DFT results

tetragonal ordered Sn0.5Si0.25Ge0.25O2 (I-4m2); hybrid DFT (HSE06); me* 0.26 mₑ
cubic RbVN2 (Fd-3m); DFT (PBEsol); Poisson's ratio (Voigt–Reuss–Hill average) 0.350; polycrystalline P-wave velocity 6.406 km/s; polycrystalline shear wave velocity 3.080 km/s; elastic-constant Debye temperature TD 397.6 K
tetragonal KGaSe2 (I-42d), on the lattice of KInSe2; DD-r2SCANH; calculated band gap Eg 2.96 eV
CdSiN2 (R-3m), on the lattice of CdCN2; hybrid DFT (HSE06); DOS near EF (about ±0.2 eV) 0.087 states/eV per atom
monoclinic Sn3SSeTe (C2/m), C2 order with 57% unlike pairs; BEEF-vdW (remark: doubtful: it includes the strain energy of another functional's geometry); ΔEf -0.38 eV per atom
rhombohedral Au2CuSn4 (R-3m); PET-OMAD-S (machine-learned potential); stiffness matrix element C44 19.25 GPa; Poisson's ratio (Voigt–Reuss–Hill average) 0.384; polycrystalline P-wave velocity 3.203 km/s; polycrystalline shear wave velocity 1.391 km/s; elastic-constant Debye temperature TD 166.4 K
C3H6N8 (P-1), at 3 GPa; r2SCAN+D3(BJ)-ATM; calculated band gap Eg 4.21 eV
monoclinic AsS (C2/c); DFT (LDA); cell volume per atom 21.6 Å³ per atom [experimental value: volume = 25.07 Å³/atom (diffraction)]
tetragonal SmCoGe (P4/nmm); DFT (PBEsol); ΔEf -0.58 eV per atom
21R-SiC (R3m), -3% uniaxial strain along [1-100]; DFT (PBEsol); avg. transverse strain εT 0.494 %
cubic CeIr3B (Pm-3m), -1.6% biaxial strain in the (001) plane; DFT (PBEsol); theoretical density 16.35 g/cm³; mean nearest-neighbour distance 2.262 angstrom; shortest B–X distance (X in the first shell) 2.077 angstrom; distance from boron to the furthest atom in its first coordination sphere 2.141 angstrom; out-of-plane strain ε⊥ for the (001) orientation 1.431 %
monoclinic C4H6N2Se3 (P2_1/c); PET-MAD-S 1.6+D3(BJ) (machine-learned potential); ΔEf 0.11 eV per atom
monoclinic SbAlCl6 (C2/m); rev-vdW-DF2; calculated band gap Eg 3.15 eV
NpSn3 (Pm-3m); OFR2; net magnetic moment μ 0.00 Bohr magnetons per atom
orthorhombic CuZnGa2 (Cmcm), -1% biaxial strain in the (010) plane; optB88-vdW; DOS near EF (about ±0.2 eV) 0.243 states/eV per atom
tetragonal ordered Cd0.5Hg0.5Se0.5Te0.5 (P4/nmm); LAK; calculated band gap Eg 0.00 eV
monoclinic ordered Mo0.75W0.25O3 (Cm), +1% biaxial strain in the (001) plane; evGW@r2SCAN; calculated band gap Eg 3.91 eV
rhombohedral Ag2ScAlO4 (R-3m); MS-B86bl (remark: doubtful: it includes the strain energy of another functional's geometry); ΔEf -1.97 eV per atom
cubic PdNi4Ag (F-43m), on the lattice of PdCu4Ag; DFT (r2SCAN); mean nearest-neighbour distance 2.536 angstrom; average of the 6 shortest interatomic distances from the Ni site 2.405 angstrom
ZrSiTe, nanosheet, +3% uniaxial strain along a shortest lattice vector, other dimensions held; DFT (PBEsol); lowest zone-center optical phonon frequency (negative if imaginary) 64.69 cm⁻¹
rhombohedral Hf3Si4C2Ge5 (R3m); DFT (LDA); ΔEf 0.20 eV per atom
FeSn8 (P-62m); DFT (PBEsol) (remark: without LO-TO splitting); highest phonon wavenumber at q = 0 (without LO–TO splitting) 205 cm⁻¹
tetragonal ordered Ge0.5Si0.5O2 (I4_1md), +1.5% biaxial strain in the (001) plane; BEEF-vdW; cell volume per atom 9.1 Å³ per atom
NiAg3 (P4/nmm), on the lattice of NiPt3; MS2; net magnetic moment μ 0.12 Bohr magnetons per atom
As4S3Te3, sheet; HSE06@PBE (remark: doubtful); VBM depth below vacuum 6.06 eV
trigonal ordered Zr0.75Ti0.25Sb0.5As0.5 (P-3m1), P3m1 order with 5% unlike pairs; hybrid DFT (HSE06) (remark: doubtful: it includes the strain energy of another functional's geometry); energy measured from that of the P3m1 ordering with an unlike-pair fraction of 20% 2.885 meV atom⁻¹
rhombohedral BaNiBr6 (R-3m); PET-OMAD-S (machine-learned potential); cell volume per atom 27.4 Å³ per atom
tetragonal ordered SrTa0.5Nb0.5NO2 (P4cc); DFT (PBEsol); hole effective mass (harmonic mean over directions) 0.507 mₑ
trigonal CaMg2Hf9P3 (P-3m1); hybrid DFT (HSE06); calculated band gap Eg 0.00 eV
cubic HfZrPtCo (F-43m); WC; net magnetic moment μ 0.19 Bohr magnetons per atom
SrCu2O2 (I41/amd); PET-OMAD-S (machine-learned potential); cell volume per atom 14.3 Å³ per atom
tetragonal ScRu2GeSi (I4mm); SevenNet-0 (machine-learned potential); K0 151 GPa